{"formula": "BaPbSn2O6", "sg": "I4mm", "xc": "PBEsol", "me* [m_0]": 0.21}
{"formula": "hcp Al", "sg": "P63/mmc", "experimental value": "Al (phase not stated): Debye temperature 428 K (low temperature limit)", "xc": "PBE", "Debye temperature from elastic constants [K]": 383.4}
{"formula": "Pb2GeSiO8", "sg": "Pm", "xc": "HSE06", "remark": "doubtful: the step to a band edge, which was taken from another method's bands, may not hold here", "computed smallest valence-to-conduction band gap at the same k-point [eV]": 1.321}
{"formula": "hexagonal CLi6Se", "sg": "P-6m2, No. 187", "xc": "r²SCAN", "computed energy gap [eV]": 0.00}
{"formula": "orthorhombic CoNi3", "sg": "Cmmm, No. 65", "case": "+1% biaxial strain in the (001) plane", "xc": "PBEsol", "longest center-to-vertex distance in the Co coordination polyhedron [Å]": 2.471, "(001) out-of-plane strain [%]": -0.635}
{"formula": "orthorhombic ordered W0.5Mo0.5O3", "sg": "Amm2, No. 38", "xc": "GW (G0W0 from PBE)", "computed energy gap [eV]": 2.56}
{"formula": "tetragonal MoTe4Ti", "sg": "P4/mmm, No. 123", "case": "+1.5% biaxial strain in the (001) plane", "xc": "PBEsol", "computed energy gap [eV]": 0.00}
{"formula": "cubic Cl2Sr", "case": "-2% biaxial strain in the (001) plane", "experimental value": "unstrained Cl2Sr (Fm-3m): band gap 7.5 eV (Cl K and L2)", "xc": "HSE06+D3(BJ)-ATM", "computed smallest valence-to-conduction band gap at the same k-point [eV]": 6.704}
{"formula": "tetragonal ordered In0.5Ga0.375Al0.125N", "sg": "P-4, No. 81", "xc": "PBEsol", "average volume per atom [Å³ per atom]": 13.2}
{"formula": "rhombohedral Cr2Hf2N5Nb", "sg": "R3m, No. 160", "xc": "r²SCAN+rVV10", "remark": "doubtful: it includes the strain energy of another functional's geometry", "ΔHf [eV/atom]": -1.34}
{"formula": "tetragonal HfO2", "case": "-3.6% biaxial strain in the (001) plane", "xc": "LDA", "strain-induced change in total energy [meV atom⁻¹]": 58.16, "mean biaxial stress (tension positive) [GPa]": -25.69}
{"formula": "orthorhombic CoCuSi2", "sg": "Pmc2_1, No. 26", "xc": "MACE-MPA-0 (machine-learned potential)", "lowest zone-center optical phonon frequency (negative if imaginary) [1/cm]": 120.0}
{"formula": "tetragonal Ba2O6SnTi", "sg": "P4/mmm, No. 123", "case": "on the lattice of Pb2SnTiO6", "xc": "PBE", "computed energy gap [eV]": 1.95}
{"formula": "trigonal Mg3P2", "sg": "P-3m1, No. 164", "xc": "r²SCAN+D3(BJ)", "lowest zone-center optical phonon frequency (negative if imaginary) [1/cm]": 164.2}
{"formula": "tetragonal Al2O6Te", "sg": "P-42_1m, No. 113", "xc": "PBE", "average volume per atom [Å³ per atom]": 10.3}
{"formula": "monoclinic As2GeS2Te2", "sg": "Cm, No. 8", "xc": "PBEsol", "cell parameter a [Å]": 13.00, "length of lattice vector b [Å]": 5.493, "lattice parameter c [Å]": 11.20, "mass density [g/cc]": 5.035, "mean nearest-neighbor separation [Å]": 2.439, "conventional unit-cell parameter β [°]": 116.6}